With SevenNet-l3i5 (machine-learned potential), we obtain for the 1T-NiTe2 (10-10) surface (space group P-3m1, trigonal) (thickness t = 13.3 Å) a surface energy γ of 0.34 J m-2.
With r²SCAN, we obtain for rhombohedral In2CS (space group R3m, rhombohedral) a calculated widest gap in the density of states around EF of 0.438 eV and a calculated energy gap between occupied and unoccupied states of 0.000 eV.
With GGA-PBE, we obtain for the rutile GeO2 (1 0 0) surface (space group P42/mnm, tetragonal) (thickness t = 6.6 Å) (remark: doubtful: it includes the strain energy of another functional's geometry) a surface energy γ of 0.76 J m-2.
Calculations on the orthorhombic Ba2Sn (0 1 0) surface (space group Pnma, orthorhombic) (thickness t = 11.1 Å) with MACE-MPA-0 (machine-learned potential) yield a surface energy γ of 0.39 J m-2.
With DFT-LDA, we obtain for neutral sulfur on the tungsten site (SW) in 2H-WS2 (space group P63/mmc, hexagonal) (24-site supercell, μ_W at the W-rich limit) (remark: doubtful: it includes the strain energy of another functional's geometry) a ΔEf of 7.07 eV.
Calculations on neutral selenium on the palladium site (SePd) in orthorhombic PdSe2 (space group Pbca, orthorhombic) (24 atoms per supercell) with rVV10 yield an electronic density of states near the Fermi level (within about 0.4 eV) of 0.567 states/eV per atom.
Calculations on a neutral native nitrogen interstitial (N_{i}) in rhombohedral HfNCl (space group R-3m, rhombohedral) (biaxially strained by +1.6% in the (0001) plane (ordered-cell indices), supercell of 24 atoms) with PBE+D3(BJ) yield a total magnetic moment per cell of 1 μB and a maximum spin magnetic moment on a single atom of 0.320 μB.
With GGA-PBEsol, we obtain for the cubic Na2PtH6 (1 1 0) surface (space group Fm-3m, cubic) (thickness t = 10.2 Å) a surface energy γ of 0.28 J m-2.
Calculations on the tetragonal Li4RhH4 (0 0 1) surface (space group I4/m, tetragonal) (thickness t = 4.1 Å) with GGA-PBEsol yield a surface energy γ of 0.70 J m-2.
Calculations on the monoclinic PdNiGeSi (0 0 1) surface (space group P21, monoclinic) (thickness t = 5.6 Å) with r²SCAN yield a work function of 4.68 eV.
Calculations on the monoclinic ZrO2 (0 0 1) surface (space group P21/c, monoclinic) (thickness t = 10.4 Å) with DFT-LDA (remark: doubtful: it includes the strain energy of another functional's geometry) yield a surface energy γ of 1.99 J m-2. In the lab, ZrO2 (monoclinic, P21/c) shows a mean surface energy of 2.9 J/m² (surface enthalpy, hydrated surface, averaged over facets, calorimetry on nanoparticles).
With GGA-PBEsol, we obtain for a neutral native carbon interstitial (C_{i}) in zinc-blende HfC (32 atoms per supercell) (remark: doubtful) a total magnetic moment per cell of 0.179 μB and a maximum spin magnetic moment on a single atom of 0.010 μB.
With GGA-PBE, we obtain for a (11-20) surface slab of CoPd (slab thickness of about 8 Å) an electronic density of states near the Fermi level (within about 0.2 eV) of 1.137 states/eV per atom, a spin polarization near the Fermi level of -83.93 % and a maximum spin magnetic moment on a single atom of 2.005 μB.
Calculations on the (110) surface of Fe2CuNi (space group P4/mmm) (3.6 Å film) with PET-OMat-S (machine-learned potential) yield a surface energy γ of 2.17 J m-2.
Calculations on the (10-10) surface of wurtzite InP (space group P63mc) (10.9 Å film) with GGA-PBE yield a calculated minimum direct energy gap of 0.970 eV. Experiment gives InP (P63mc) a band gap of 1.42 eV (nanostructure, 300 K, photoluminescence).
With DFT-LDA, we obtain for monoclinic HfZrSe2Te2 (space group P2/m, monoclinic) an electronic density of states near the Fermi level (within about 0.2 eV) of 0.231 states/eV per atom.
Calculations on cubic Zn4Te3S (space group P-43m, cubic) with GGA-PBEsol yield an atomic volume of 26.3 A^3/atom.
With GGA-PBE, we obtain for the TlSe-type TlInTe2 (1 0 1) surface (thickness t = 5.4 Å) (remark: doubtful: it includes the strain energy of another functional's geometry) a surface energy γ of 0.14 J m-2.
With GGA-PBEsol, we obtain for a neutral N vacancy (next to 3 Si) in Ge3Si3N8 (space group P-6) (28-atom cell) an average nearest-neighbor outward relaxation at the defect site of -0.082 Å and a maximum change in position of a host atom of 0.085 Å.
With DFT-LDA, we obtain for the (0001) surface of AuAg3 (space group P63/mmc) (11.8 Å film) (remark: doubtful: it includes the strain energy of another functional's geometry) a surface energy γ of 1.16 J m-2.
Calculations on a neutral lithium interstitial defect (Li_{i}) in hexagonal SiGe (space group P63mc, hexagonal) (32-site supercell, μ_Si at the Si-rich limit) with GGA-PBEsol yield a ΔEf of 0.09 eV.
Calculations on orthorhombic InGaAlAs3 (space group Imm2, orthorhombic) with PBE0@PBE yield a calculated electronic band gap of 1.61 eV.
With PBE+D3, we obtain for the trigonal Al3P2As (11-20) surface (space group P3m1, trigonal) (thickness t = 3.9 Å) (remark: doubtful: it includes the strain energy of another functional's geometry) a surface energy γ of 0.87 J m-2.
With GGA-PBE, we obtain for rhombohedral GeTe a calculated minimum direct energy gap of 0.538 eV.